Computed values

Calculations on neutral Li_i in orthorhombic rubidium metaarsenite (RbAsO2) (space group No. 57) (supercell of 32 atoms) with PBE0 yield a computed width of the largest electronic gap close to E_F of 3.614 eV, a computed highest occupied to lowest unoccupied eigenvalue gap of 1.528 eV, a cell spin magnetic moment of 1 μB and a maximum site-projected spin moment of 0.155 μB.
Calculations on tetragonal Li4SSe (space group No. 123) with PBEsol yield a computed width of the largest electronic gap close to E_F of 2.811 eV and a computed highest occupied to lowest unoccupied eigenvalue gap of 2.811 eV.
With GW (G0W0@HSE06), we obtain for a neutral Cs-on-K antisite in Cs2KRhF6 (space group Fm-3m) (40-atom cell) a computed width of the largest electronic gap close to E_F of 6.783 eV and a computed highest occupied to lowest unoccupied eigenvalue gap of 6.783 eV.
Measurements on undoped InSe (P63/mmc) find a band gap of 1.27 eV (300 K, optical absorption). With r2SCAN0, we obtain for W_Se in beta-indium monoselenide (1 of 16 replaced) (remark: doubtful) a computed width of the largest electronic gap close to E_F of 0.451 eV and a computed highest occupied to lowest unoccupied eigenvalue gap of 0.451 eV.
With HSE06, we obtain for thortveitite-type scandium disilicate a computed width of the largest electronic gap close to E_F of 6.371 eV and a computed highest occupied to lowest unoccupied eigenvalue gap of 6.371 eV.
Experimentally, undoped ZnGeAs2 (I-42d) has a band gap of 1.15 eV. Calculations on Ta substituting for Ge in chalcopyrite ZnGeAs2 (space group I-42d) (6.25% Ta) with RS-DDH yield a computed width of the largest electronic gap close to E_F of 0.488 eV, a computed highest occupied to lowest unoccupied eigenvalue gap of 0.488 eV, a cell spin magnetic moment of 1 μB and a maximum site-projected spin moment of 0.447 μB.
With CAM-B3LYP, we obtain for neutral V_Al (site 4 of 4) in monoclinic Al4GaB3N8 (space group No. 8) (supercell of 32 atoms) (remark: doubtful: the moment doesn't fit the electron count, so bands are partly filled on this k-mesh) a computed width of the largest electronic gap close to E_F of 3.142 eV, a computed highest occupied to lowest unoccupied eigenvalue gap of 0.000 eV, a cell spin magnetic moment of 2 μB and a maximum site-projected spin moment of 0.634 μB.
Calculations on Cr_Pt in triclinic PtCuF6 (space group No. 2) (1 of 6 replaced) with HSE06 (remark: doubtful) yield a computed width of the largest electronic gap close to E_F of 2.468 eV.
Experiment gives undoped TeO2 (amorphous) an optical gap of 3.79 eV (UV optical absorption). Calculations on N_O (site 2 of 3) in orthorhombic tellurium dioxide (TeO2) (space group No. 46) (1 of 32 replaced) with HISS yield a computed width of the largest electronic gap close to E_F of 2.196 eV, a computed highest occupied to lowest unoccupied eigenvalue gap of 1.532 eV, a cell spin magnetic moment of 1 μB and a maximum site-projected spin moment of 0.264 μB.
In experiments on CrPS4 (C2/m), the optical gap is 1.4 eV (optical absorption edge). With r2SCAN+rVV10, we obtain for monoclinic chromium thiophosphate (CrPS4) (space group No. 12) a computed width of the largest electronic gap close to E_F of 1.254 eV and a computed highest occupied to lowest unoccupied eigenvalue gap of 1.254 eV.
Calculations on a neutral Al vacancy in InGa2AlP4 (space group I-4) (40-atom cell) with HSE06 yield a computed width of the largest electronic gap close to E_F of 1.424 eV, a computed highest occupied to lowest unoccupied eigenvalue gap of 0.507 eV, a cell spin magnetic moment of 3 μB and a maximum site-projected spin moment of 0.279 μB.
With HSE06, we obtain for chalcopyrite CuBSe2 (space group I-42d) a computed width of the largest electronic gap close to E_F of 2.420 eV and a computed highest occupied to lowest unoccupied eigenvalue gap of 2.420 eV.